At the PBE level, a sheet of BiAsSe2Te (-1% biaxial strain in its plane) shows a calculated band-gap energy of 0.97 eV. At the PBE level, cubic caesium iodide shows a V/N of 50.9 Å³ per atom. In the lab, CsI (Pm-3m) shows a volume of 47.62 Å³/atom (diffraction). According to r2SCAN+rVV10, orthorhombic MnNi2Zn (space group Pmmm) (+4.5% [010]/[100] shear strain) has a magnetization M of 1.17 Bohr magnetons per atom. At the GFN1-xTB (tight binding) level, monoclinic In4Al4NP7 (space group Cm) shows a θD from elastic constants of 331.7 K. At the PET-MAD-S 1.6 (machine-learned potential) level, monoclinic CdSr3F8 (space group C2/m) shows a Voigt–Reuss–Hill shear modulus of 28.40 GPa, an aggregate Young's modulus Y (VRH) of 76.26 GPa, a Poisson's ratio νH in the Hill approximation of 0.343, an aggregate compressional wave velocity VP of 4.997 km s⁻¹, a transverse acoustic velocity vT in polycrystalline form of 2.444 km s⁻¹ and a θD from elastic constants of 328.9 K. At the PBE+D3(BJ) level, tetragonal SnMgSe2 (space group P4mm) (under an applied pressure of 3 GPa) shows a V/N of 22.9 Å³ per atom. According to LDA, rhombohedral TaNbC2 (space group R-3m) (+2.25% biaxial strain parallel to (0001)) has a DOS near EF (about ±0.2 eV) of 0.340 states/eV per atom, a ⟨vF⟩ of 7.397 10⁵ m/s, an E_strain of 20.18 meV atom⁻¹ and a mean in-plane stress σ∥ (positive = tensile) of 13.58 GPa. According to PBE, cubic ScNiSb (space group F-43m) (fixed YNiSb cell) (remark: doubtful: the gap is so narrow that the bands may be inverted) has a directionally averaged hole effective mass (harmonic mean) of 0.313 m₀. According to PBE, monoclinic Ga3PAs2 (space group Cm) (-2.4% [001] uniaxial strain) has a unit cell dimension a of 14.96 angstrom, a lattice parameter b of 4.013 angstrom, a lattice constant c of 9.316 angstrom, a calculated density of 4.805 g/cm3, an average distance from each atom to its closest neighbor of 2.418 angstrom and a smallest first-neighbour distance of gallium of 2.368 angstrom. At the revPBE level, orthorhombic PtAuPd2Zn4 (space group Pmmm) shows a DOS near EF (about ±0.2 eV) of 0.265 states/eV per atom. According to PET-MAD-S 1.6 (machine-learned potential), monoclinic SnGe3Te4 (space group C2/m) (+1.6% [001] uniaxial strain) has a V/N of 28.3 Å³ per atom. According to HSE06@PBE, tetragonal Pb2SeTe (space group P4mm) (+0.5% [001] uniaxial strain) has a calculated Eg (direct) of 0.751 eV. Measurements on unstrained PbSe0.5Te0.5 (alloy, Fm-3m) find a band gap of 0.3 eV (300 K, optical gap). At the PBE level, CsKF2 (space group P4/mmm) (on the lattice of CsRbF2) shows an average distance from each atom to its closest neighbor of 2.972 angstrom and a ⟨d⟩ from the K site to its 6 NNs of 2.975 angstrom. According to PET-OMAD-S+D3(BJ) (machine-learned potential), trigonal ZrSSe (space group P3m1) has a V/N of 21.5 Å³ per atom. According to r²SCAN, Ba3Zr2SnO9 (space group P4/mmm) (at 3 GPa) has a V/N of 14.4 Å³ per atom. According to PBE, TaCrC2 (space group P-6m2) has a V/N of 11.7 Å³ per atom. At the PBE level, monoclinic PbZrTa2Se8 (space group Cm) (remark: doubtful: the gap is so narrow that the bands may be inverted) shows a directionally averaged hole effective mass (harmonic mean) of 1.545 m₀. According to PBEsol, tetragonal SrAl2ZrO6 (space group P4/mmm) has an enthalpy of formation of -3.04 eV atom⁻¹. At the r²SCAN level, trigonal HfMo3N4 (space group P-3m1) (-3% biaxial strain parallel to (0001)) shows a unit cell dimension a of 2.814 angstrom, a lattice constant c of 11.64 angstrom, a calculated density of 10.86 g/cm3, an average distance from each atom to its closest neighbor of 2.167 angstrom, a smallest first-neighbour distance of molybdenum of 2.155 angstrom and a largest Mo–ligand distance in the first coordination shell of 2.176 angstrom. At the PET-MAD-S 1.6+D3(BJ) (machine-learned potential) level, SnZrO3 (space group R3m) (-1% biaxial strain in the (0001) plane) shows an E_strain of 2.416 meV atom⁻¹ and a mean in-plane stress σ∥ (positive = tensile) of -2.677 GPa. According to LDA, monoclinic YInAl2N4 (space group P2/m) has a calculated Eg (direct) of 1.576 eV. According to r2SCAN+rVV10, MoWSe6 (space group P4mm) (remark: doubtful) has a DOS near EF (about ±0.2 eV) of 0.289 states/eV per atom. At the LDA level, cubic nickelous oxide (space group F-43m) shows a calculated density of 6.106 g/cm3, an average distance from each atom to its closest neighbor of 1.876 angstrom, a unit cell dimension a of 4.331 angstrom and a ⟨d⟩ from the Ni site to its 4 NNs of 1.876 angstrom. As measured, NiO (bunsenite, Fm-3m) has a density of 6.67 g/cm³. According to PBEsol, trigonal MgCo6Si4Ge2 (space group P3m1) (+2% (0001) biaxial strain, out-of-plane dimension fixed) has an average distance from each atom to its closest neighbor of 2.364 angstrom, a smallest first-neighbour distance of germanium of 2.383 angstrom and a largest Ge–ligand distance in the first coordination shell of 2.605 angstrom.